compound & space group & system & theory & remark & result & observed \\
\hline
HfMoSi & Pnma, orthorhombic & - & PW91 & - & average DOS within approximately ±0.4 eV of the Fermi level 0.437 states/eV per atom & - \\
Li$_{2}$PdO$_{2}$ & C2, monoclinic & - & PBE & - & calculated density 4.681 g/cm^3; mean nearest-neighbour distance 1.987 Å; lattice constant a 4.865 Å; lattice parameter b 9.529 Å; lattice parameter c 4.826 Å; ∠(a, c) of the conventional cell 105.0 degrees & Li2PdO2 (phase not stated): density = 4.87 g/cm³ (orthorhombic) \\
L10 NiFe & - & - & LDA & - & volume 10 Å³ per atom & volume = 11.49 Å³/atom (diffraction) \\
gamma-Si3N4 & Fd-3m & -0.8% biaxial strain in the (110) plane & PBEsol & - & volume 8 Å³ per atom & unstrained Si3N4 (P63/m): volume = 10.39 Å³/atom (150 K, diffraction) \\
SnP$_{3}$ & R-3m, rhombohedral & at p = 8 GPa & PBE & - & volumetric change -14.06 % & - \\
GaAl$_{3}$O$_{6}$ & R3, rhombohedral & uniaxially strained by +2% along [11-20] & PBEsol & doubtful & hole effective mass m$_{h}$* harmonically averaged over directions 1.701 m0 & - \\
ZrTiSe$_{4}$ & P2/m, monoclinic & biaxially strained by +1.2% in the (100) plane & r2SCAN+D3(BJ) & - & volume 24 Å³ per atom & unstrained ZrTiSe4 (P2/m): volume = 23.13 Å³/atom (diffraction) \\
nevskite (BiSe) & P-3m1, trigonal & biaxially strained by -1.6% in the (0001) plane & PBE+D3(BJ) & - & volume 29 Å³ per atom & unstrained BiSe (Fm-3m): volume = 26.87 Å³/atom (diffraction) \\